Simulation summary

Compound & Space group & System & expt. & Functional & Remark & Result \\
\hline
Cl5 Cs2 I1 Si1 & I4mm, No. 107 & - & - & DFT (PBEsol) & - & bulk modulus 11 GPa \\
MgPt4ZnSb & P4/mmm & - & - & r2SCAN meta-GGA & - & volume 16.8 Å³/atom \\
B3 Ga1 Sb4 & P3m1, No. 156 & - & - & DFT (PBEsol) & - & theoretical band gap 0.00 eV \\
hexagonal gallium(III) phosphide & - & - & GaP (F-43m): electronic permittivity = 9.11 (300 K), refractive index = 3.31 & PBEsol+D4 & - & lowest optical phonon at the zone centre (negative if imaginary) 72.33 cm⁻¹; mean electronic relative permittivity 10.28; long-wavelength refractive index (mean over directions) 3.206 \\
Mg2SiGeAs4 & I-4 & - & - & DFT (PBEsol) & - & elastic Debye temperature 297.7 K \\
ordered Rb$_{1.75}$Li$_{0.25}$O & P-43m, No. 215 & - & - & r2SCAN meta-GGA & - & mean electron mass 0.38 m_e \\
Ca2AuO2Br & R-3m & -4.5% biaxial strain in the (0001) plane & - & r2SCAN meta-GGA & - & energy relative to the unstrained cell 34.55 meV/atom; mean in-plane stress, positive in tension -6.501 GPa \\
Ag2 Ge1 Mg1 Se4 & I-4, No. 82 & - & - & r2SCAN meta-GGA & - & energy of formation -0.55 eV/atom \\
Au1 Br2 Cs2 I1 Rb2 & Cmmm, No. 65 & - & - & WC & - & volume 43.8 Å³/atom \\
SrLaAgIn & F-43m & - & - & DFT (PBEsol) & - & density of states within about 0.2 eV of the Fermi level 0.730 states/eV per atom; mean Fermi velocity 4.150 10⁵ m/s; shear modulus (Hill average) 18.20 GPa; Young's modulus (Hill average) 48.04 GPa; elastic constant C11 57.82 GPa; elastic constant C12 37.76 GPa \\
Cd1 O6 Se1 Ti1 & P312, No. 149 & - & - & r2SCAN meta-GGA & - & volume 11.5 Å³/atom \\
orthorhombic bismuth metasilicate & Cmc2$_{1}$, No. 36 & [100] axis strained uniaxially by -2% & - & DFT (PBEsol) & without LO-TO splitting & top optical phonon 1004 cm-1 \\
Au1 La1 Se2 & Pnnm, No. 58 & biaxially strained by -3% in the (010) plane & - & r2SCAN meta-GGA & - & energy relative to the unstrained cell 5.631 meV/atom; mean in-plane stress, positive in tension -1.067 GPa \\
Mg4 S1 Se2 Te1 & Amm2, No. 38 & - & - & LDA+SOC & - & transverse speed of sound in a polycrystal 2.149 km/s; elastic Debye temperature 243.0 K \\
Cu2 Sc3 Zn3 & P-62m, No. 189 & - & - & DFT-LDA & doubtful: it includes the strain energy of another functional's geometry & energy of formation -0.27 eV/atom \\
Al1 C2 Co4 Fe2 Ga1 & I4/mmm, No. 139 & - & - & HSE06 hybrid DFT & - & net moment 1.19 μB/atom \\
Ca2 Pd1 Se1 & R-3m, No. 166 & - & - & LMBJ & - & theoretical band gap 0.48 eV \\
Cd3 Se4 Sn1 & I-42m, No. 121 & - & - & HSEsol & - & volume 30.1 Å³/atom \\
Al1 Ga3 N3 P1 & P3m1, No. 156 & - & - & r2SCAN meta-GGA & - & density of states within about 0.2 eV of the Fermi level 0.043 states/eV per atom \\
Cu1 Mg3 S3 Se1 & Cm, No. 8 & same cell size and shape as Mg$_{3}$CdS$_{3}$Se & - & r2SCAN+SOC & - & density of states within about 0.2 eV of the Fermi level 0.612 states/eV per atom \\
Cu1 P2 Zr1 & P4/nmm, No. 129 & - & - & DFT (PBEsol) & doubtful: the average over energy may be far from the value at the Fermi level itself, and can even change the other way & density of states within about 0.2 eV of the Fermi level 0.330 states/eV per atom \\
lanthanum sesquiselenide (La$_{2}$Se$_{3}$) & R-3c, No. 167 & - & La2Se3 (I-43d): band gap = 2.3 eV & optB88-vdW & - & theoretical band gap 2.23 eV \\
ZrAlSe & P4/nmm & - & - & HSE06 hybrid DFT & - & density of states within about 0.2 eV of the Fermi level 0.299 states/eV per atom \\
Pd3Ag & R-3m & - & - & N12 & - & density of states within about 0.4 eV of the Fermi level 0.974 states/eV per atom \\
Al1 As1 In3 P3 & Amm2, No. 38 & - & - & HSEsol & - & theoretical band gap 1.65 eV \\
ordered TiTe$_{2.5}$S$_{0.5}$ & Pm, No. 6 & - & - & DFT-LDA & - & theoretical band gap 0.00 eV \\
B1 Cu2 In1 Se4 & I-4, No. 82 & - & - & SG4 & - & lowest optical phonon at the zone centre (negative if imaginary) 52.82 cm⁻¹ \\
Ca1 I1 O6 Rb1 Sr1 & R3, No. 146 & at 10 gigapascals & - & DFT (PBEsol) & - & lowest optical phonon at the zone centre (negative if imaginary) 104.1 cm⁻¹; mean electronic relative permittivity 3.444; long-wavelength refractive index (mean over directions) 1.856; birefringence (extraordinary less ordinary index) -0.003 \\
BSeCl & Amm2 & +1% uniaxial strain along [010] & - & rVV10 & - & energy relative to the unstrained cell 0.132 meV/atom; uniaxial stress, positive in tension 0.175 GPa \\
rock-salt bismuth monoselenide & - & - & BiSe (P-3m1): highest zone-centre phonon = 156 cm⁻¹ (single crystal, Raman at room temperature) & HSE06 hybrid DFT & without LO-TO splitting & top optical phonon 97 cm-1 \\
Cu1 Mg5 Y1 & P4/mmm, No. 123 & - & - & HSE06 hybrid DFT & - & volume 23.1 Å³/atom \\
Pb1 Se1 Sn1 Te1 & Pmm2, No. 25 & - & - & r2SCAN meta-GGA & - & lattice constant a 4.411 Å; lattice constant b 6.322 Å; lattice constant c 9.002 Å; density 7.044 g/cm³; mean distance to the nearest neighbour 3.015 Å; mean distance from Te to its 6 nearest neighbours 3.213 Å \\